Crystal, Symmetry, Case, measured, Method, Remark, Result
plumbous chloride, -, "two-dimensional structure, bilayer, 180° twist, Cl on top of Cl", -, PBEsol, -, ionization potential (IP) 7.34 eV
palladous chloride, "R-3m, rhombohedral", -, -, rev-vdW-DF2, doubtful, average DOS within approximately ±0.4 eV of the Fermi level 1.524 states/eV per atom
TiZrSi2, "P2_1/m, monoclinic", 2:2 superlattice, -, WC, "doubtful: the average over energy may be far from the value at the Fermi level itself, and can even change the other way", average DOS within approximately ±0.4 eV of the Fermi level 0.372 states/eV per atom
ZrSnS3Te, P1, 1 + 1 superlattice, -, PBEsol, -, atomic volume 30.4 Å³/atom
PtNiZr2Ge2, "P-4m2, tetragonal", 2:2 superlattice, -, PET-OMat-S (machine-learned potential), -, atomic volume 18.5 Å³/atom
HfGeSi4C6, "P3m1, trigonal", 1:1 superlattice, -, PBE, -, electron band mass 0.94 m_e
Ni4PtPdCo2, "P2/m, monoclinic", 2:2 superlattice, -, PBEsol, -, atomic volume 11.7 Å³/atom
WSSe, -, two-dimensional structure, -, rSCAN, doubtful, electron affinity (EA) 3.34 eV
gallium monosulfide, -, "two-dimensional structure, bilayer, parallel stacking, S over Ga", -, PBE+D3(BJ), -, ionization potential (IP) 5.99 eV
Cr2Se2Te, -, "two-dimensional structure, untwisted bilayer, Te over deeper-lying Se", -, r²SCAN+rVV10, doubtful, vacuum work function 5.61 eV
Hf4CN, "Cmmm, orthorhombic", 1:1 superlattice, -, MACE-MPA-0 (machine-learned potential), -, max. Γ phonon freq. (computed cell) 482.6 cm^-1
PdIrCo2Si4, Pm, 2 + 2 superlattice, -, PET-OMat-S (machine-learned potential), -, ΔH_f -0.56 eV atom⁻¹
TaZrGe2Si2, "P2, monoclinic", 2:2 superlattice, -, PBE, -, average DOS within approximately ±0.4 eV of the Fermi level 0.288 states/eV per atom
Zn2SSe, "P3m1, trigonal", -, -, PBE+D3, -, electron band mass 0.14 m_e
Al2Ga2PAs2Sb, Amm2, 1 + 1 superlattice, -, PBE, doubtful: the gap is so narrow that the bands may be inverted, hole effective mass (harmonic mean over directions) 0.118 m_e
SnZn2SiO6, "R3, rhombohedral", -, -, PBEsol, -, lattice constant a 5.076 Å; c lattice constant 13.27 Å; D_calc 6.284 g/cc; mean NN distance 1.867 Å; average distance between Zn and its 3 nearest neighbours 1.973 Å
Ni3Ir, "R-3m, rhombohedral", -, -, PET-OMat-S (machine-learned potential), -, ΔH_f 0.06 eV atom⁻¹
Pt2NiPdGe4, Pm, 1 + 1 superlattice, -, optB88-vdW, -, calculated electronic band gap 0.00 eV
NiAgCu2Al2, P4mm, 1 + 1 superlattice, -, MACE-MPA-0 (machine-learned potential), -, ΔH_f -0.24 eV atom⁻¹
wurtzite indium mononitride, "P6_3mc, hexagonal", -, volume 15.39 Å³/atom (diffraction), PET-OMAD-S (machine-learned potential), -, atomic volume 15.5 Å³/atom
SnSSe, -, "sheet, two layers, turned 180°, S over Se", -, HSE03, -, calculated electronic band gap 1.07 eV
MoTaS4, "Cm, monoclinic", -, -, r²SCAN+D3(BJ), -, average distance between Ta and its 6 nearest neighbours 2.444 Å
V4C2AsP, "P-6m2, hexagonal", 1:1 superlattice, -, WC, doubtful: it includes the strain energy of another functional's geometry, ΔH_f -0.68 eV atom⁻¹
NbNI, -, two-dimensional structure, -, LDA, -, vacuum work function 3.95 eV